Calculated properties

Compound; Symmetry; System; Method; Remark; Theoretical band gap [eV]; experiment
NbWS2Se2; C2/m; nanosheet, 1L; HSE06+D3(BJ); -; 0.00; -
Bi2Sb3GaTe9; Cm; sheet, 1 layer; HSE06+D3(BJ); -; 0.71; -
CaSc4Ga5(110); P4/mmm; 4.8 Å thick layer; DFT (r2SCAN); -; 0.00; -
WCo2Al; P4/mmm; -; hybrid DFT (HSE06); -; 0.00; -
Sr2AgZn; Pm; -; DFT (r2SCAN); -; 0.00; -
ordered Mg0.125Hg0.875S0.25Te0.75; Pm; -; DFT (r2SCAN); -; 0.00; -
MnCu2Al Heusler alloy; Fm-3m; -; r²SCAN+SOC; -; 0.00; band gap 0 eV (Heusler, metallic, no gap)
SnSSe; P6_3mc; -; PBE0@PBE; -; 2.12; SnSSe (alloy, P-3m1): band gap 1.59 eV (nanostructure, diffuse reflectance)
ScIBr; P2_1/m; nanosheet, 3 monolayers; mBEEF; -; 0.00; -
Au2CuSn3; P6322; -; HISS; -; 0.00; -
La2YIn3Se6; C2/m; -; DFT (r2SCAN); -; 1.23; -
CsClF2; Pnnm; (010) surface, 7.6 Å film; DFT (PBEsol); -; 3.87; -
gamma-MnSe; -; -; hybrid DFT (HSE06); not the ground state; 1.79; MnSe (P63mc): band gap 3.5 eV (nanostructure, optical gap)
Cu2ZnSiO4(010); C2/m; 7.0 Å thick layer; DFT (PBEsol); -; 0.90; -
Ag2WSe4; I-42m; nanosheet, 1L; hybrid DFT (HSE06); -; 1.87; -
Ca2LaYGa4Si2Ge2; C2/m; -; HISS; -; 0.00; -
SrLa2SnO6(001); P2_1/c; 12.0 Å thick layer; N12-SX; -; 3.45; -
CdSnO3; R-3c; -; PBEsol+U; -; 0.76; CdSnO3 (Pnma): band gap 3.0 eV (powder)
BeZn3Se4; R3m; -; DFT (PBEsol); -; 1.66; -
Hf4Zr4Mo3WIr4; P-43m; -; DFT (LDA); -; 0.00; -
ferruccite (NaBF4); -; (100) face, 10.2 Å thick layer; HSE06@PBE; -; 10.15; -
SnSiS3; R3c; -; GW (G₀W₀@HSE06); -; 1.78; -
Ru3Ir2NiAl2; P4/mmm; -; HISS; -; 0.00; -
NbW2Mo3(010); Cmmm; 4.7 Å thick layer; HISS; -; 0.00; -